cubic Ni8N in Fm-3m, no. 225 was studied in DFT-PBEsol (remark: without LO-TO splitting), where its highest Γ-point phonon frequency equals 619 1/cm.

Within DFT-PBEsol, NiCuAl2 in P4/mmm (remark: without LO-TO splitting) is found to have a highest Γ-point phonon frequency of 350 1/cm.

rhombohedral GaAl4AsSb4 in R3m, no. 160 was studied in DFT-r2SCAN (remark: without LO-TO splitting), where its highest Γ-point phonon frequency equals 358 1/cm.

Within MACE-MPA-0 (machine-learned potential), 211 MAX phase vanadium aluminum carbide (-1.5% biaxial strain parallel to (11-20), zero out-of-plane strain) (remark: without LO-TO splitting) is found to have a highest Γ-point phonon frequency of 545 1/cm.

trigonal Rb6OTe2 in P-3m1, no. 164 was studied in DFT-PBEsol (remark: without LO-TO splitting), where its highest Γ-point phonon frequency equals 260 1/cm.

Within DFT-PBEsol, orthorhombic ZrTa2C in Cmmm, no. 65 (remark: without LO-TO splitting) is found to have a highest Γ-point phonon frequency of 749 1/cm.

Within DFT-r2SCAN, rhombohedral In3Al2P3Sb2 in R3m, no. 160 ([11-20]–[0001] shear strain: +1.5%) (remark: without LO-TO splitting) is found to have a highest Γ-point phonon frequency of 428 1/cm.

Within PET-OMat-S (machine-learned potential), Heusler NbCo2Al in Fm-3m (+1.5% shear strain between [001] and [110]) (remark: without LO-TO splitting) is found to have a highest Γ-point phonon frequency of 312 1/cm.

Within DFT-PBEsol, rhombohedral gallium in R-3m, no. 166 (remark: without LO-TO splitting) is found to have a highest Γ-point phonon frequency of 278 1/cm. In the lab, Ga (Cmce) shows a highest zone-centre phonon of 246 cm⁻¹ (Raman scattering).

Within PET-OMat-S (machine-learned potential), rhombohedral Lu2RuNi3 in R-3m, no. 166 (remark: without LO-TO splitting) is found to have a highest Γ-point phonon frequency of 277 1/cm.

Within DFT-r2SCAN, Fr2MnI2Cl4 in I4/mmm (+0.5% biaxial strain in the (001) plane) (remark: without LO-TO splitting) is found to have a highest Γ-point phonon frequency of 341 1/cm.

Within DFT-HSE06, cubic Ba2TiTaO6 in Fm-3m, no. 225 (remark: without LO-TO splitting) is found to have a highest Γ-point phonon frequency of 744 1/cm.